formula, symmetry, system, experiment, functional, remark, result
intermetallic CrGa4, No. 12, (001) plane strained biaxially by -2%, -, DFT (PBE), -, longest Cr–neighbour distance in the first coordination sphere 3.034 Å; lattice strain Δd/d0 of the (001) planes 1.600 %
TaMoS2Se2, P-6m2, -, -, DFT (LDA), -, electronic DOS in a window of about ±0.2 eV centered on the Fermi energy 0.438 states/eV per atom
Al4Se3S, No. 156, (0001) plane strained biaxially by -1.5%, -, DFT (r2SCAN), -, harmonic average of the effective mass of holes over crystal directions 0.501 m₀
zircon-type yttrium orthoarsenate, -, "uniaxial strain ∥ [100]: +1.6%, transverse dimensions constant", -, DFT (PBE), -, E_strained − E_unstrained 1.880 meV/atom; σ_uniaxial (tensile > 0) 3.067 GPa
stannite-type copper cadmium tin selenide, -, -, volume 24.26 Å³/atom (diffraction), PET-MAD-S 1.6+D3(BJ) (machine-learned potential), -, V/N 24.1 Å³/atom
NbCoCu, Imma, +1.6% biaxial strain in the (001) plane, -, PET-OMat-S (machine-learned potential), -, E_strained − E_unstrained 5.364 meV/atom; avg. in-plane stress (+ = tension) 3.907 GPa
FeSn, P6/mmm, on the lattice of FeGe, "unstrained FeSn (hexagonal kagome (CoSn type), P6/mmm): ordered moment 1.85 μB (for Fe, 100 K)", DFT (PBE), -, electronic DOS in a window of about ±0.2 eV centered on the Fermi energy 0.847 states/eV per atom; spin polarization P close to the Fermi level -64.51 %; maximum site-projected spin moment 1.286 Bohr magnetons
rhodochrosite (manganous carbonate), No. 167, -, -, MACE-MPA-0 (machine-learned potential), -, lowest ω_opt(Γ) (< 0 if imaginary) 140.9 1/cm
GeWS2Te2, P3m1, -, -, rev-vdW-DF2, -, ρ_calc 7.086 g/cc; average nearest-neighbor distance ⟨dNN⟩ 2.673 Å; cell length a 3.424 Å; c lattice constant 13.29 Å; Ge-site bond length averaged over the 12 nearest neighbours 3.156 Å
SrBaF2Cl2, No. 74, uniaxial strain ε = +0.75% along [001], -, DFT (PBE), -, me* 0.59 m₀
B2NP, R3m, -, -, AM05, doubtful: the gap is so narrow that the bands may be crossed or inverted, theoretical band gap 0.05 eV
CuSb2GaTe5, No. 156, -, -, PBE+D3(BJ), -, E_f -0.11 eV/atom
Cd2SSe, -, sheet, -, LAK, doubtful, ionization potential 5.18 eV
intermetallic Sc2FeAl3, No. 166, -, -, DFT (PBE), -, E_f -0.45 eV/atom
indium mononitride, -, under 3 GPa, InN (P63mc) at ambient pressure: volume 15.39 Å³/atom (diffraction), DFT (PBE), -, V/N 15.6 Å³/atom
KLi2AuO2 (potassium lithium gold oxide), No. 107, uniaxial strain ε = +1.5% along [110], -, DFT (PBE), -, E_strained − E_unstrained 0.835 meV/atom; σ_uniaxial (tensile > 0) 1.180 GPa
Ni4Ti4GeSi3, No. 6, under 12 GPa, -, DFT (PBEsol), -, cell length a 5.990 Å; b 3.574 Å; c lattice constant 6.870 Å; ρ_calc 6.584 g/cc; average nearest-neighbor distance ⟨dNN⟩ 2.342 Å; distance from germanium to the closest atom in its first coordination shell 2.299 Å
double perovskite MoZnBa2O6, -, (001) plane strained biaxially by -0.75%, -, DFT (PBEsol), doubtful, harmonic average of the effective mass of holes over crystal directions 0.785 m₀
nickelous bromide, No. 164, under 3 GPa, NiBr2 (R-3m) at ambient pressure: volume 24.21 Å³/atom (diffraction), DFT (LDA), -, V/N 20.1 Å³/atom
Hg3ZnS3Se, Pm, on the lattice of Cd3ZnS3Se, -, PBE0, -, theoretical band gap 1.65 eV
MgZnTe2 (magnesium zinc telluride), No. 160, -, -, PET-OMAD-S (machine-learned potential), -, G_Hill 15.49 GPa; Young's modulus (Voigt–Reuss–Hill average) 41.21 GPa; elastic stiffness constant C11 64.13 GPa; elastic stiffness constant C12 29.04 GPa; elastic stiffness constant C13 26.48 GPa; elastic stiffness constant C33 72.18 GPa
Ba2AlTaSe6 (barium aluminum tantalum selenide), No. 123, -, -, DFT (PBE), -, V/N 26.9 Å³/atom
intermetallic RuCuAl, No. 216, -, -, PET-MAD-S 1.6 (machine-learned potential), -, bulk elastic modulus 153 GPa
TiTe2, -, sheet, -, HSEsol, -, ionization potential 5.70 eV